Computed values

| Crystal | Symmetry | Case | Method | Remark | Calculated VBM–CBM gap [eV] | experiment |
|---|---|---|---|---|---|---|
| TaNb$_2$Mo$_8$ | C2/m | - | HISS+SOC | - | 0.00 | - |
| Hg2Be2SeTe3 | P3m1 | - | HSE06 hybrid DFT | - | 0.46 | - |
| Ni$_3$Fe | P6$_3$/mmc | - | HSE06 hybrid DFT | - | 0.00 | - |
| PbSnMgSe$_3$ | P2$_1$/m | - | PBE0 | - | 2.08 | - |
| Sr$_4$PdCuZn$_2$ | P-6m2 | on the lattice of Ba4PdCuZn2 | BEEF-vdW | - | 0.00 | - |
| HgCu$_5$ | P-62m | - | WC | - | 0.00 | - |
| ScInSi$_2$O$_7$ | Imma | - | HSE12s | - | 4.96 | - |
| Cr$_4$CoNiB$_4$ | Pmmm | - | r2SCAN meta-GGA | - | 0.00 | - |
| ScZrTaO6 | P42nm | - | HSE06 hybrid DFT | - | 4.90 | - |
| Mo$_6$SnPb | Pm-3 | - | v2-sregTM | - | 0.00 | - |
| C3Br6 | P-1 | - | HSE06+D3(BJ) | - | 3.39 | - |
| GeW$_4$Se$_{10}$ | P-3m1 | - | MGGAC | - | 0.00 | - |
| LuSe2 | Pmmn | +1.5% uniaxial strain along [100] | HSE06 hybrid DFT | doubtful: the cells may differ in a second way, such as a distortion that only some of them made, so their differences needn't come from the stated change | 0.30 | - |
| ordered MgNi$_5$As$_{1.5}$P$_{0.5}$ | C2 | +3% biaxial strain in the (010) plane, other dimensions held | SCAN+rVV10 | - | 0.00 | - |
| alpha-PbO2-type SnO2 | Pbcn | -3% biaxial strain in the (100) plane | HSE06 hybrid DFT | - | 3.27 | SnO2 (Pbcn): band gap 3.74 eV (film, optical transmission) |
| tin(II) bromide | Pnma | -3% uniaxial strain along [001] | GW (G0W0 from r2SCAN) | - | 3.54 | unstrained SnBr2 (Pnma): band gap 3.4 eV |